Calculated properties

At the MS0 level, ScAgSe2 (P-421m) shows a formation energy of -1.16 eV per atom. At the DFT-r2SCAN level, rhombohedral copper germanide (Cu5Ge) (R32) shows a lowest optical phonon at the zone centre (negative if imaginary) of 106.0 cm⁻¹. At the DFT-HSE06 level, tetragonal Be1 C1 N2 (I-4m2) (-2% uniaxial deformation along [001]) shows a theoretical band gap of 5.10 eV. According to DFT-r2SCAN, wurtzite magnesium telluride (remark: without LO-TO splitting) has a highest zone-center phonon of 265 cm⁻¹. According to DFT-r2SCAN, Rb2HfIBr5 (I4mm) (+0.75% shear strain between [110] and [001]) has a mean electronic relative permittivity of 3.248 and a long-wavelength refractive index (mean over directions) of 1.802. At the rVV10 level, tetragonal indium tin fluoride (In2SnF4) (I4/mmm) shows a bulk modulus of 29 GPa. At the DFT-r2SCAN level, Pt4AlGa3Ge4 (P-43m) (+1% uniaxial strain along [001]) shows a density of 10.26 g/cm³, a mean distance to the nearest neighbour of 2.569 Å, a shortest distance from Al to its first shell of neighbours of 2.546 Å, a longest distance from Al to its first shell of neighbours of 2.546 Å and a mean transverse strain of -0.440 %. At the DFT-PBEsol level, rhombohedral Al4 As4 Hg1 Se1 (R3m) (in the HgGa4As4Se lattice) shows a lowest optical phonon at the zone centre (negative if imaginary) of 24.00 cm⁻¹. At the r²SCAN+D3(BJ) level, monoclinic fluorosulfuryl azide (N3SO2F) (Cc) (1 GPa) (remark: without LO-TO splitting) shows a highest zone-center phonon of 2286 cm⁻¹. At the r²SCAN+D3(BJ)-ATM level, ScCu2AlO4 (P-3m1) (remark: without LO-TO splitting) shows a highest zone-center phonon of 778 cm⁻¹. At the DFT-PBEsol level, rhombohedral As1 Sc1 Te1 Y1 (R3m) shows a phonon-limited resistivity at 300 K of 34.2 μΩ cm. According to DFT-r2SCAN, tetragonal As4 Si1 Sn1 Zn2 (I-42m) (biaxially strained by -0.8% in the (001) plane) (remark: without LO-TO splitting) has a highest zone-center phonon of 413 cm⁻¹. According to DFT-r2SCAN, CsRbMg2Cl6 (Fm-3m) has a static dielectric constant of 8.4. According to DFT-PBEsol, orthorhombic Ag1 C1 Cs1 Si1 (Ama2) (remark: doubtful) has a mean electronic relative permittivity of 5.199 and a long-wavelength refractive index (mean over directions) of 2.280. At the DFT-PBEsol level, rhombohedral Sb1 Sc2 Te1 (R-3m) shows a resistivity times mean free path, ρλ (mean over directions) of 16.10 10⁻¹⁶ Ω m², a resistivity times mean free path, ρλ (in the basal plane) of 15.61 10⁻¹⁶ Ω m², a resistivity times mean free path, ρλ (along c) of 17.16 10⁻¹⁶ Ω m², a Poisson's ratio (Hill average) of 0.266, a longitudinal speed of sound in a polycrystal of 4.593 km/s and a transverse speed of sound in a polycrystal of 2.592 km/s. At the DFT-r2SCAN level, CoV2O6 (C2/m) shows a volume of 12.8 Å³ per atom. As measured, CoV2O6 (C2) has a volume of 11.12 Å³/atom (diffraction). At the DFT-r2SCAN level, Au2AlGaS4 (I-4) shows an electron effective mass of 0.14 electron masses. At the DFT-HSE06 level, orthorhombic Au1 C1 N1 S1 (Pnnm) shows an electron effective mass of 0.89 electron masses. According to DFT-HSE06, trigonal gallium aluminum arsenide (GaAl2As3) (P31m) has a theoretical band gap of 1.93 eV. According to DFT-PBEsol, hexagonal MnPd5 intermetallic (P-62m) (+6.75% [1-100]/[11-20] shear strain) (remark: not the ground state; doubtful: the differences between the cells may be largely numerical noise or rounding; without LO-TO splitting) has a highest zone-center phonon of 225 cm⁻¹. At the DFT-PBEsol level, beta-cristobalite silica (I-42d) (biaxially strained by +1.6% in the (001) plane) shows a theoretical band gap of 5.76 eV. As measured, unstrained SiO2 (phase not stated) has a band gap of 9.0 eV (indirect). According to MS-B86bl, TiSi2C3 (Pmm2) has a volume of 11.4 Å³ per atom. At the r²SCAN+D3(BJ)-ATM level, orthorhombic barium bismuth chloride (Ba4BiCl5) (Immm) shows a static dielectric constant of 9.0. At the PET-OMAD-S (machine-learned potential) level, tetragonal calcium strontium antimonide (CaSrSb) (I4/mmm) (remark: without LO-TO splitting) shows a highest zone-center phonon of 185 cm⁻¹.